Calculated properties

cubic Lu4SeS3 in Pm-3m by DFT-PBEsol => polycrystalline longitudinal sound velocity 4.199 km/s, polycrystalline shear wave velocity 2.147 km/s, θ_D^el 266.6 K
hexagonal Ca2Ag in P-62m by DFT-PBEsol => wavenumber of the lowest-lying optical phonon at the Brillouin zone centre (negative if imaginary) 50.14 cm⁻¹
orthorhombic germanium telluride in P212121, nanosheet, 1 ML by rev-vdW-DF2 => EA 3.83 eV [lab value: GeTe (R3m): electron affinity = 4.2 eV (2e+20 carriers per cm³, from Al-Al2O3-GeTe junction, tunnelling)]
AlGaSe2 in Cm by rVV10 (remark: doubtful: it relaxed to a cell whose proportions differ from the given one's by over 8%) => formation energy -0.66 eV per atom
TiSnPtSe6 in P312 by vdW-DF2 => formation energy -0.52 eV per atom
ScHfAg, (001) film, about 12 Å thick ({001} on the underlying tetragonal axes), with Li for the outermost Sc by SOGGA => density of states within about 0.2 eV of the Fermi energy 0.983 states/eV per atom
rock-salt ZnO in Fm-3m, N substituting for O, 25% N by DFT-PBEsol (remark: doubtful) => total magnetization of the cell 0.383 μB, largest local magnetic moment (spin contribution) 0.140 μB
monoclinic TiVSn2S8 in P2/m, nanosheet, 1 ML by r2SCAN+D3(BJ) => formation energy -0.81 eV per atom
wurtzite-stannite Ag2HgSnS4 by DFT-PBEsol => formation energy -0.24 eV per atom
orthorhombic ZrUS2Se2 in Pmn21 by MACE-MPA-0 (machine-learned potential) => atomic volume 20.2 Å³ per atom
orthorhombic Fe4Pd3Pt2 in Imm2 by DFT-HSE06 (remark: doubtful: it includes the strain energy of another functional's geometry) => formation energy -0.38 eV per atom
B2 ScAg by DFT-r2SCAN => atomic volume 20.0 Å³ per atom [lab value: volume = 19.86 Å³/atom (diffraction)]
rhombohedral LiIrPb2O6 in R3, neutral Li_i defect, 30 atoms per supercell by DFT-r2SCAN => maximum host-atom displacement 1.028 Å
rhombohedral TiSn3S8 in R-3m, P_S defect (next to 2 Sn and 1 Ti), 1 of 16 replaced by DFT-PBEsol => total magnetization of the cell 0.996 μB, largest local magnetic moment (spin contribution) 0.289 μB
rhombohedral MgCdZn5O7 in R3m by DFT-HSE06 => calculated maximum gap around the Fermi energy 2.021 eV, calculated E_LUMO − E_HOMO 2.021 eV
orthorhombic W2MoCo3 in Pmm2, (110)-oriented surface, t_film = 6.4 Å by SOGGA => work function 4.90 eV
hexagonal Fe3As in P63/mmc, (0001)-oriented surface, t_film = 10.5 Å by DFT-PBEsol => density of states within about 0.2 eV of the Fermi energy 0.961 states/eV per atom, spin polarization near E_F -25.79 %, largest local magnetic moment (spin contribution) 2.293 μB
LaCo2P2 in P4/nmm, (100) surface, 6.0 Å film by DFT-r2SCAN (remark: doubtful) => magnetization M 0.23 μB per atom
Rh2Ni3 in R-3m, (10-11) surface, 6.7 Å film by DFT-PBEsol => density of states within about 0.2 eV of the Fermi energy 1.850 states/eV per atom, spin polarization near E_F -31.25 %, largest local magnetic moment (spin contribution) 0.786 μB
tetragonal RbNaTa2O6 in P4/mmm, Cs_Rb defect, 1 of 4 replaced by DFT-HSE06 => calculated maximum gap around the Fermi energy 3.488 eV, calculated E_LUMO − E_HOMO 3.488 eV
trigonal Co4PdNi in P3m1 by DFT-r2SCAN => density of states within about 0.2 eV of the Fermi energy 0.683 states/eV per atom, spin polarization near E_F -59.63 %, VRH shear modulus G 87.54 GPa, VRH Young's modulus 230.3 GPa, elastic tensor component C11 353.9 GPa, elastic tensor component C12 165.6 GPa
tetragonal VCo4Al5 in P4/mmm, (110)-oriented surface, t_film = 7.9 Å by DFT-HSE06 => calculated E_g 0.00 eV
monoclinic YMoN3 in P21/m, (110)-oriented surface, t_film = 11.9 Å by DFT-HSE06 => EA 3.67 eV
monoclinic W2Sn2S7Se in Cm by r2SCAN+SOC => density of states within about 0.4 eV of the Fermi energy 0.312 states/eV per atom